Simulation summary

At the DD-RSH-CAM level, Ga5 Nd3 O14 Si1 (space group P3) (remark: 4f levels left out) shows a calculated excess of the least direct gap over the band gap by DD-RSH-CAM of 0.00 eV.

According to DFT-r2SCAN, lanthanum gadolinium oxide (La2GdO3) (space group P-3m1) has a largest atomic moment of 6.89 μB, a magnetisation of 0.00 T, a size of the spin polarisation at Fermi level of 0.00 % and a lead of parallel spins over the best other order of -12 meV per magnetic atom.

According to DFT-r2SCAN, intermetallic Mn2Ga5 (space group P4/mbm) has a volume of 14.8 Å³ per atom. In the lab, it shows a volume of 15.19 Å³/atom (293 K, diffraction).

According to Boltzmann equation in r²SCAN+rVV10, Ge1 H1 La1 Zn1 (space group P3m1) has a share of the lattice thermal conductivity that is tunnelling between modes at 300 K by the Boltzmann equation in r2SCAN of 0.78 %, a ratio of the best direction's lattice thermal conductivity to the worst's at 300 K by the Boltzmann equation in r2SCAN of 1.48, a lattice thermal conductivity in its worst direction at 300 K by the Boltzmann equation in r2SCAN of 7.39 W/(m K), a mean width of the phonons, as a share of their frequency, at 300 K by the Boltzmann equation in r2SCAN of 0.86 %, a mean lattice thermal conductivity at 300 K by the Boltzmann equation in r2SCAN of 9.75 W/(m K) and a mean lattice thermal conductivity in r2SCAN with dispersion forces at 300 K in grains of 20 nm of 3.43 W/(m K).

At the PBEsol+DMFT at 600 K with no U on the anions, paramagnetic, at long wavelengths level, Fe2 H2 O10 Sb2 Zn1 (space group P2_1/c) shows a long-wave refractive index by DMFT of 2.068.

According to r²SCAN, of the electrons alone, at long wavelengths, magnesium mercury sulfide (Mg2HgS3) (space group Cmc2_1) has a birefringence of 0.036 and a refractive index of 2.188.

At the r²SCAN+rVV10 level, roquesite (copper indium sulfide) shows a bulk modulus of 77 GPa. As measured, it has a bulk modulus of 75 GPa.

At the DFT-r2SCAN level, La2 S5 Sb1 (space group P-1) shows a net magnetic moment of 0.00 μB per atom.

According to Boltzmann equation in r²SCAN, CuMnGaSe3 (space group Cm) has a share of the lattice thermal conductivity that is tunnelling between modes at 300 K by the Boltzmann equation in r2SCAN of 2.00 % and a mean width of the phonons, as a share of their frequency, at 300 K by the Boltzmann equation in r2SCAN of 2.20 %.

At the DFT-r2SCAN level, LuInO3 (space group P63cm) shows a lattice thermal conductivity along a at 300 K by the Boltzmann equation in r2SCAN of 8.76 W/(m K), a lattice thermal conductivity along b at 300 K by the Boltzmann equation in r2SCAN of 8.76 W/(m K), a lattice thermal conductivity along c at 300 K by the Boltzmann equation in r2SCAN of 10.71 W/(m K), a free path beyond which half of the heat is carried at 300 K by the Boltzmann equation in r2SCAN of 114.7 nm, a mean lattice thermal conductivity with one isotope of each element at 300 K by the Boltzmann equation in r2SCAN of 9.48 W/(m K) and a share of the heat-carrying phonons' scattering that is by four-phonon collisions at 300 K by the Boltzmann equation in r2SCAN of 4.0 %.

According to r²SCAN+U, barium iron fluoride (BaFeF4) (space group Cmc2_1) has a bulk modulus of 59 GPa.

According to r²SCAN, with independent particles, intermetallic Fe2Pd5 (space group I4/mmm) has a film's extinction coefficient k at 193 nm of 1.65, a film's refractive index n at 193 nm of 1.01 and a thickness for an optical density of 3 at 193 nm of 69 nm.

At the DFT-PBEsol level, Cu3TiTe4 (space group P-43m) shows a net magnetic moment of 0.00 μB per atom.

At the DFT-r2SCAN level, a (1 0 7)-oriented surface of intermetallic Fe4Ni5 (space group I4/mmm) shows a surface energy of 2.42 J/m².

At the r²SCAN+rVV10 level, CaHfN2 (space group R-3m) shows a net magnetic moment of 0.00 μB per atom.

According to the Boltzmann equation for a metal (r²SCAN, scaled by Ziman's formula, with PBEsol's spin-orbit correction), niobium tin carbide (Nb4SnC2) (space group Cmcm) has a phonon-limited resistivity at 77 K by Ziman's formula in r2SCAN, with any correction for spin-orbit coupling of 12.89 μΩ cm.

At the DFT-r2SCAN level, zirconium germanide (Zr5Ge3) (space group P6_3/mcm) shows a width of the hyperbolic range of photon energy of 0.00 eV, a chroma C* of 3, a lightness L* of 76, a redness a* of 3, a yellowness b* of 0.0 and a least plasma energy over polarisations of 2.37 eV.

At the DFT-r2SCAN level, the (130) surface of Sm3Ga2Sn3 (space group Cmcm) shows a surface energy of 0.94 J/m².

At the DFT-r2SCAN level, a (3 1 0)-oriented surface of intermetallic Rh2Pt5 (space group C2/m) shows a work function of 5.14 eV.

At the phonons at Γ and the response to a field (r²SCAN+rVV10) level, Mg3ZnSe4 (space group Pmn21) (temperature: 900, bands: hse06, carriers: holes, doping: 19) shows a static permittivity, as AMSET was given it of 7.3 and a polar phonon's effective energy of 38 meV.

According to DFT-r2SCAN, epsilon-ditungsten carbide has a shear modulus of 176 GPa and a Young's modulus of 454 GPa. In experiments on it, the Young's modulus is 444 GPa (polycrystal, extrapolated to zero porosity from the density dependence).

According to Boltzmann equation in r²SCAN, copper zinc indium sulfide (CuZn3InS5) (space group P1) has a share of the lattice thermal conductivity that is tunnelling between modes at 300 K by the Boltzmann equation in r2SCAN of 1.75 %, a ratio of the best direction's lattice thermal conductivity to the worst's at 300 K by the Boltzmann equation in r2SCAN of 1.15, a lattice thermal conductivity in its worst direction at 300 K by the Boltzmann equation in r2SCAN of 11.18 W/(m K), a mean width of the phonons, as a share of their frequency, at 300 K by the Boltzmann equation in r2SCAN of 1.91 % and a mean lattice thermal conductivity in r2SCAN at 300 K of 11.9 W/(m K).

At the DFT-r2SCAN level, Ag2 Se3 Si1 Te1 Zn1 (space group Cm) shows an electronic permittivity by r2SCAN of 7.79.

At the Boltzmann equation in r²SCAN level, mercury thorium vanadium oxide (HgThV2O8) (space group I-4m2) shows a share of the lattice thermal conductivity that is tunnelling between modes at 300 K by the Boltzmann equation in r2SCAN of 25.00 %, a ratio of the best direction's lattice thermal conductivity to the worst's at 300 K by the Boltzmann equation in r2SCAN of 1.05, a lattice thermal conductivity in its worst direction at 300 K by the Boltzmann equation in r2SCAN of 1.68 W/(m K), a mean width of the phonons, as a share of their frequency, at 300 K by the Boltzmann equation in r2SCAN of 5.50 % and a mean lattice thermal conductivity in r2SCAN at 300 K of 1.7 W/(m K).